{"formula": "C8H9NOS", "sg": "No. 2", "case": "at 4.5 gigapascals", "xc": "rVV10", "V/N [Å³ per atom]": 8.1, "expt.": "C8H9NOS (P-1) at ambient pressure: volume 10.35 Å³/atom (223 K, diffraction)"}
{"formula": "Ag2NiAu9", "sg": "C2/m", "xc": "optB86b-vdW", "remark": "doubtful: it includes the strain energy of another functional's geometry", "formation energy per atom [eV atom⁻¹]": 0.00}
{"formula": "MoN2Nb", "sg": "No. 166", "case": "at 12 gigapascals", "xc": "DFT-PBEsol", "V/N [Å³ per atom]": 9.9}
{"formula": "Co3Cu6Ni2Rh", "sg": "No. 139", "xc": "hybrid DFT (HSE06)", "calculated energy gap [eV]": 0.00}
{"formula": "indium(III) bromide", "case": "sheet", "xc": "DFT-PBEsol", "E_vac − E_CBM [eV]": 4.25}
{"formula": "Ru4Ti5W", "sg": "No. 123", "xc": "MACE-MPA-0 (machine-learned potential)", "bulk modulus B [GPa]": 213}
{"formula": "Bi2HfO6Pb", "sg": "No. 146", "xc": "v2-sregTM", "onset energy of strong light absorption (abs. coeff. 10/μm) [eV]": 2.852, "reflectivity at 589 nm [%]": 21.87, "refractive index at a wavelength of 589 nm": 2.757, "imaginary part of the refractive index at 589 nm": 0.000, "refractive index at a wavelength of 193 nm": 1.917, "imaginary part of the refractive index at 193 nm": 1.722}
{"formula": "Al4LaY", "sg": "No. 216", "xc": "DFT (r2SCAN)", "density of states within about 0.2 eV of the Fermi energy [states/eV per atom]": 0.624}